Nb2Tl in I4/mmm by r²SCAN+SOC => volume 19.5 Å³/atom
Sr6SnS8 in Fm-3m by TM => volume 28.1 Å³/atom
Ca3SeC3 in P-6m2, -2.25% uniaxial strain along [0001] by PBEsol => volume 18.2 Å³/atom
HfGe2 in Cmcm by PBEsol => volume 17.4 Å³/atom; vs observed: volume = 18.03 Å³/atom (diffraction)
CaCu2P2 in I4/mmm by HSE06 => volume 15.8 Å³/atom
Ca2Ga2Al2Se7S in Pm by HSE06 => volume 26.0 Å³/atom
Li2InAlSe4 in I-4 by WC => volume 24.7 Å³/atom
Ba2CaH6 in Fm-3m by PET-OMAD-S+D3(BJ) (machine-learned potential) => volume 15.6 Å³/atom